Formula	Symmetry	Case	Functional	Remark	Result	lab value
CaAl₂TiO₆	R3	-	PBEsol+DMFT	-	maximum PM-phase persistent d-shell moment 0.033 Bohr magnetons; highest instantaneous on-site magnetic moment of the d electrons 1.152 Bohr magnetons	-
Zr₃NiO	Cmcm	-0.75% biaxial strain in the (010) plane	r2SCAN	-	cell volume per atom 15.9 Å³ per atom	-
ordered Cd₀.₆Hg₀.₄S₀.₈Te₀.₂	Imm2	-3% biaxial strain in the (100) plane	PBEsol	doubtful: it relaxed to a cell whose proportions differ from the given one's by over 8%	cell volume per atom 25.9 Å³ per atom	-
Hf4TaW3Si4	I-42m	-1.5% biaxial strain in the (001) plane	r2SCAN	-	strain energy per atom 10.19 meV/atom; mean in-plane stress σ∥ (positive = tensile) -6.730 GPa	-
BeO	F-43m	-	WC	-	cell volume per atom 6.8 Å³ per atom	BeO (P63mc): volume 6.90 Å³/atom (diffraction)
MgInCu3Ag	R3m	-	WC	doubtful: it includes the strain energy of another functional's geometry	ΔEf -0.07 eV per atom	-
Li₂CdSnTe₄	I-42m	-	LDA	-	cell volume per atom 30.9 Å³ per atom	-
IrAsSe	P213	-	vdW-DF2	-	cell volume per atom 20.1 Å³ per atom	-
Mo4AlPt3	Amm2	-	r2SCAN	-	electron-phonon resistivity at 300 K 44.0 μΩ·cm	-
MoPtAl2	P4/mmm	-2% biaxial strain in the (001) plane	HSEsol+SOC	-	cell volume per atom 14.0 Å³ per atom	-
GeO₂	I-42d	-	PBEsol	-	average high-frequency dielectric constant 2.821; n∞ (orientational average) 1.680; birefringence (ne − no) 0.014	GeO2 (P42/mnm): electronic permittivity 4.1 (in the basal plane); GeO2 (hexagonal, P3121): size of the birefringence 0.04; GeO2 (quartz, P3121): refractive index 1.735
ordered Ti₀.₅Zr₁.₅Pd	P4mm	-	PET-OMat-S (machine-learned potential)	-	cell volume per atom 19.2 Å³ per atom	-
ordered Mg₀.₅Zn₀.₅O	P4/mmm	at 15 GPa	PBEsol	without LO-TO splitting	highest phonon wavenumber at q = 0 (without LO–TO splitting) 559 cm^-1	-
MnGa₄	Im-3m	+2% biaxial strain in the (111) plane	r2SCAN	-	unit cell dimension a 5.633 Å; density ρ 6.206 g cm⁻³; mean nearest-neighbour distance 2.430 Å; shortest Ga–neighbor distance in the first coordination shell 2.395 Å; longest Ga–neighbour distance in the first coordination sphere 2.454 Å; lattice strain Δd/d0 of the (111) planes -0.728 %	unstrained MnGa4 (cubic PtHg4 type, Im-3m): a = 5.596 Å (300 K, powder X-ray diffraction)
Cd₄SnSe₅	I4/mmm	-1% uniaxial strain along [110]	HSE06	-	cell volume per atom 23.7 Å³ per atom	-
Nb₂O₅	C2/m	+3% uniaxial strain along [001]	r2SCAN+D3(BJ)	without LO-TO splitting	highest phonon wavenumber at q = 0 (without LO–TO splitting) 974 cm^-1	unstrained Nb2O5 (N, C2/m): highest zone-centre phonon 995 cm⁻¹ (298 K)
BaSrPtZn	R3m	-	vdW-DF-cx	-	ΔEf -0.55 eV per atom	-
KAuSe	Cmcm	-	PBEsol	-	minimum optical phonon frequency ω_min at the Γ point (imaginary modes negative) 10.86 cm^-1	-
Ca₂TaNbO₇	Cm	-	G0W0+BSE	-	EB of the lowest-lying direct exciton 1.755 eV; lowest bright exciton energy 5.597 eV; n(589 nm) with excitonic effects 1.852	-
ordered In₀.₂Ga₀.₈As	Imm2	-	PBEsol	-	ΔEf -0.28 eV per atom	-
ordered In₀.₂₅Ga₀.₂₅Al₀.₅P	P3m1	-	SCAN+rVV10	-	ΔEf -0.53 eV per atom	-
ordered Mg₀.₇₅Hg₀.₂₅Se	P-43m	+1.6% biaxial strain in the (111) plane	r2SCAN0	-	calculated band-gap energy 3.00 eV	-
Na₃InI₆	R-3	-	r2SCAN+D3(BJ)-ATM	-	ΔEf -1.32 eV per atom	-
ordered Sc₂P₀.₅As₀.₅Bi	P2/m	+3.6% shear strain between [010] and [001]	SevenNet-0 (machine-learned potential)	-	strain energy per atom 1.869 meV/atom; τ_shear 0.683 GPa	-